{"formula": "half-Heusler LiCdP", "sg": "F-43m", "case": "on the r2SCAN structure", "xc": "CAM-B3LYP", "theoretical least direct gap [eV]": 3.77, "experimental value": "band gap 1.3 eV (half-Heusler)"}
{"formula": "rutile SnO2", "sg": "P42/mnm", "xc": "LAK", "theoretical least direct gap [eV]": 1.70, "experimental value": "band gap 3.8 eV (rutile, powder, UV-vis-NIR diffuse reflectance)"}
{"formula": "PbCl2-type ThS2", "sg": "Pnma", "xc": "B3LYP", "theoretical least direct gap [eV]": 2.61}
{"formula": "Ti3O5(OH)2", "sg": "C2/m", "xc": "vdW-DF3-opt2", "theoretical least direct gap [eV]": 3.14, "experimental value": "Ti3O5(OH)2 (layered trititanate, C2/m): band gap 3.65 eV (nanostructure, UV-vis diffuse reflectance)"}
{"formula": "orthorhombic CsPbBr3", "case": "lattice parameters and atomic positions from r2SCAN+rVV10", "xc": "r²SCANh", "theoretical least direct gap [eV]": 2.83}
{"formula": "pyrophanite (MnTiO3)", "case": "geometry optimized at the r²SCAN+U level", "xc": "HLE17", "theoretical least direct gap [eV]": 2.48}
{"formula": "LuCd4O(BO3)3", "sg": "Cm", "case": "at the r2SCAN geometry", "xc": "G₀W₀@HSE06", "theoretical least direct gap [eV]": 4.66}
{"formula": "SrB6", "sg": "Pm-3m", "case": "HSE06-optimized structure", "xc": "QSGW", "theoretical least direct gap [eV]": 0.97, "experimental value": "band gap 1.0 eV (cubic hexaboride (CaB6 type), 20 K, ARPES)"}
{"formula": "TlInP2Se6", "sg": "P-1", "xc": "revPBE+D3", "remark": "D3 may have made this false", "theoretical least direct gap [eV]": 1.50}
{"formula": "Li2ZnSnSe4", "sg": "Pc", "case": "at the r2SCAN geometry", "xc": "DD-r²SCANH with spin-orbit coupling", "theoretical least direct gap [eV]": 2.99, "experimental value": "band gap 2.0 eV (monoclinic)"}
{"formula": "matlockite-type SrClF", "sg": "P4/nmm", "xc": "hybrid DFT (HSE06)", "theoretical least direct gap [eV]": 7.37}
{"formula": "Ba2BiInS5", "sg": "Cmc21", "case": "on the r2SCAN+rVV10 structure", "xc": "LAK", "theoretical least direct gap [eV]": 2.56}
{"formula": "CuHg(SeO3)2", "sg": "P21/c", "xc": "HSEsol", "theoretical least direct gap [eV]": 3.78}
{"formula": "Nd2Zr2O7", "sg": "Fd-3m", "xc": "SCAN", "remark": "4f levels left out", "theoretical least direct gap [eV]": 4.08}
{"formula": "C-type Dy2O3", "case": "at the r2SCAN geometry", "xc": "G₀W₀@PBE", "remark": "4f levels left out", "theoretical least direct gap [eV]": 5.85, "experimental value": "band gap 5.0 eV"}
{"formula": "α-Bi2O3", "case": "at the r2SCAN geometry", "xc": "B3LYP", "theoretical least direct gap [eV]": 4.04, "experimental value": "Bi2O3 (β, tetragonal, P-421c): band gap 2.58 eV"}
{"formula": "Ru2Ge3", "sg": "P-4c2", "case": "at the r2SCAN geometry", "xc": "DD-RSH-CAM with spin-orbit coupling", "theoretical least direct gap [eV]": 0.54, "experimental value": "band gap 0.34 eV (high-temperature, thermal gap)"}
{"formula": "Tl3AsS4", "sg": "Pnma", "case": "lattice parameters and atomic positions from r2SCAN+rVV10", "xc": "G₀W₀@HSE06", "theoretical least direct gap [eV]": 2.78, "experimental value": "band gap 1.8 eV"}
{"formula": "BeAl2O4", "sg": "Pnma", "case": "on the r2SCAN structure", "xc": "PBE0", "theoretical least direct gap [eV]": 9.08, "experimental value": "band gap 9.0 eV (single crystal, 300 K, estimate from VUV reflection and luminescence excitation spectra)"}
{"formula": "ZrSe3", "sg": "P21/m", "case": "on the r2SCAN+rVV10 structure", "xc": "LC-ωPBE", "theoretical least direct gap [eV]": 5.91}
{"formula": "wurtzite MgTe", "sg": "P63mc", "xc": "DFT (r2SCAN)", "theoretical least direct gap [eV]": 3.16, "experimental value": "band gap 3.49 eV (β, wurtzite, direct)"}
{"formula": "rock salt CaO", "xc": "hybrid DFT (HSE06)", "theoretical least direct gap [eV]": 5.73, "experimental value": "smallest direct gap 6.88 eV (NaCl type, single crystal, 2 K, direct gap at X point)"}
{"formula": "KSbSe2", "sg": "P-1", "xc": "r²SCAN+D4", "theoretical least direct gap [eV]": 1.77}
{"formula": "CdI2-type MnI2", "xc": "r²SCANh", "theoretical least direct gap [eV]": 3.64, "experimental value": "MnI2 (P-3m1): band gap 4.4 eV (film, 1 layer, scanning tunnelling microscopy and spectroscopy)"}
{"formula": "Ba2YInTe5", "sg": "Cmc21", "case": "lattice parameters and atomic positions from r2SCAN+rVV10", "xc": "HLE17", "theoretical least direct gap [eV]": 1.03, "experimental value": "band gap 1.36 eV (powder, diffuse reflectance)"}
{"formula": "perovskite RbMnF3", "sg": "Pm-3m", "xc": "r²SCANh", "theoretical least direct gap [eV]": 5.06}
{"formula": "CsBa2SnS4Cl", "sg": "P21/c", "case": "lattice parameters and atomic positions from r2SCAN+rVV10", "xc": "G₀W₀@PBE", "theoretical least direct gap [eV]": 4.22}
{"formula": "CsGeB3O7", "sg": "Pna21", "xc": "B3LYP", "theoretical least direct gap [eV]": 6.70, "experimental value": "band gap 5.76 eV"}
{"formula": "γ-CuBr", "sg": "F-43m", "case": "at the r2SCAN geometry", "xc": "an optimally tuned hybrid with spin-orbit coupling", "theoretical least direct gap [eV]": 2.93, "experimental value": "band gap 2.94 eV (cubic, 293 K)"}
{"formula": "FeGa3", "sg": "P42/mnm", "xc": "HSE06+D3", "theoretical least direct gap [eV]": 1.54}
{"formula": "hexagonal perovskite Ba5Nb4O15", "case": "at the r2SCAN geometry", "xc": "HSE06 with spin-orbit coupling", "theoretical least direct gap [eV]": 4.16, "experimental value": "smallest direct gap 3.9 eV (powder, diffuse reflectance)"}
{"formula": "Zn2Mo3O8", "sg": "P63mc", "xc": "r²SCAN0", "theoretical least direct gap [eV]": 3.96, "experimental value": "smallest direct gap 1.9 eV (single crystal, photoelectrochemical photocurrent spectrum)"}